| Formula | Symmetry | Case | experiment | Method | Remark | Result |
|---|---|---|---|---|---|---|
| Y$_{2}$Te$_{3}$ | R$\bar{3}$c | - | - | r²SCAN | - | E$_{f}$ -1.67 eV atom⁻¹ |
| Cu | Fm-3m | - | C44 75.3 GPa, Poisson's ratio 0.34 (polycrystal, 295 K), longitudinal speed of sound 4.7 km/s (polycrystal, 293 K), transverse speed of sound 2270 m/s (298 K, rolled), Debye temperature 315 K (3-layer polytype, calorimetric, fitted where Cm = half of 3R) | GGA-PBEsol | - | elastic stiffness coefficient c$_{44}$ 91.71 GPa; Poisson's ratio (Hill) 0.341; longitudinal sound velocity v$_{l}$ (polycrystalline) 5.111 km s⁻¹; polycrystalline transverse sound velocity 2.511 km s⁻¹; Debye temperature (elastic) 373.5 K |
| TaTlBa$_{2}$O$_{6}$ | Fm$\bar{3}$m | - | - | LC-ωPBE | - | calculated bandgap 9.46 eV |
| PtBa$_{2}$Se | P4/mmm | - | - | GGA-PBEsol | doubtful: two programs disagree under PBEsol | average electron effective mass 0.28 m0 |
| monoclinic HfO$_{2}$ | - | [001] axis strained uniaxially by +3% | unstrained HfO2 (monoclinic, P21/c): band gap 5.8 eV | r²SCAN | - | calculated bandgap 4.69 eV |
| Al4AsSb3 | P3m1 | - | - | HSE | - | calculated minimum direct band gap 0.926 eV |
| PdIrSi | F$\bar{4}$3m | - | - | PET-OMAD-S (machine-learned potential) | - | longitudinal sound velocity v$_{l}$ (polycrystalline) 5.144 km s⁻¹; polycrystalline transverse sound velocity 2.544 km s⁻¹; Debye temperature (elastic) 347.4 K |
| BaNa$_{2}$O$_{2}$ | P$\bar{3}$m1 | - | - | HSE | - | length of lattice vector a 3.911 Å; unit-cell edge length c 6.354 Å; mass density 4.248 g/cm3; ⟨d$_{NN}$⟩ 2.458 Å |
| ordered MgS$_{0.5}$Te$_{0.5}$ | P3m1 | - | - | GW (G0W0@r2SCAN) | - | calculated bandgap 3.16 eV |
| ZrS$_{2}$ | P6$_{3}$mc | [0001] axis strained uniaxially by +3.6% | - | r2SCAN+D3(BJ) | - | calculated minimum direct band gap 1.988 eV |
| ReRb$_{2}$CsO$_{4}$ | I$\bar{4}$ | - | - | HSE | - | elastic stiffness coefficient c$_{13}$ 21.58 GPa; elastic stiffness coefficient c$_{33}$ 24.61 GPa; elastic stiffness coefficient c$_{44}$ 11.78 GPa; Poisson's ratio (Hill) 0.321; longitudinal sound velocity v$_{l}$ (polycrystalline) 2.894 km s⁻¹; polycrystalline transverse sound velocity 1.486 km s⁻¹ |
| Zr4AgZn3 | P4/mmm | - | - | GGA-PBEsol | - | min. optical phonon freq. at Γ (imag. as negative) 65.52 cm^-1 |
| Nb2N2SO | P-1 | - | - | LDA | - | E$_{f}$ -1.53 eV atom⁻¹ |
| Zn$_{3}$AuPd$_{2}$ | P4/mmm | at 5 GPa | - | HSE | without LO-TO splitting | highest phonon wavenumber at q = 0 (without LO–TO splitting) 211 cm^-1 |
| MnV$_{2}$ | I4/mmm | - | - | HSE | - | calculated bandgap 0.00 eV |
| TaLaCa$_{2}$O$_{6}$ | R$\bar{3}$ | - | - | vdW-DF-C09 | - | average electron effective mass 0.73 m0 |
| Sr$_{2}$Ba$_{2}$P$_{2}$O | I4/mmm | - | - | r²SCAN | - | E$_{f}$ -1.80 eV atom⁻¹ |
| W | - | [111] axis strained uniaxially by -0.5% | W (Im-3m): product of resistivity and mean free path 10.1 10⁻¹⁶ Ω m² (film, by Fuchs' model, Fuchs-Sondheimer fit of resistivity against thickness); unstrained W (Im-3m): plasma energy 7 eV (infrared surface-wave interferometry), plasma energy 6.41 eV (Drude fit by eye to infrared optical constants), plasma energy 6.4 eV | optB86b-vdW | - | N(E) within ~0.2 eV of E$_{F}$ 0.460 states/eV per atom; ⟨v$_{F}$⟩ 8.206 10⁵ m/s; intraband plasma frequency ω$_{p}$ (isotropic average) 7.744 eV; unscreened plasma energy in the basal plane 7.719 eV; Drude plasma energy ħω_p along the c axis 7.794 eV; product of resistivity and electron mean free path, averaged over directions 8.132 10⁻¹⁶ Ω m² |
| CuLa$_{2}$PS$_{5}$ | Ima2 | - | - | HISS | - | cell volume per atom 20.9 Å³/atom |
| HgCu$_{2}$SiS$_{4}$ | Pc | +4.5% shear, axes [001] and [010] | - | optB88-vdW | - | calculated bandgap 0.66 eV |
| ordered ZnS$_{0.5}$Te$_{0.5}$ | P3m1 | [11$\bar{2}$0] axis strained uniaxially by +2% | - | HSE | - | calculated minimum direct band gap 1.252 eV; strain-induced change in total energy 2.151 meV/atom; σ (uniaxial, tension positive) 1.399 GPa |
| Cu$_{3}$Hf$_{2}$Sc | P4/mmm | - | - | r²SCAN | - | N(E) within ~0.2 eV of E$_{F}$ 1.149 states/eV per atom; intraband plasma frequency ω$_{p}$ (isotropic average) 4.137 eV; unscreened plasma energy in the basal plane 4.309 eV; Drude plasma energy ħω_p along the c axis 3.768 eV; product of resistivity and electron mean free path, averaged over directions 9.249 10⁻¹⁶ Ω m²; in-plane ρλ product 8.387 10⁻¹⁶ Ω m² |
| CuAgGeS2Te | Cm | -1.5% biaxial strain in the (010) plane | - | GGA-PBEsol | - | calculated bandgap 0.21 eV |
| AgMgCl$_{3}$ | R$\bar{3}$ | - | - | PBEsol+D3(BJ) | - | calculated bandgap 2.80 eV |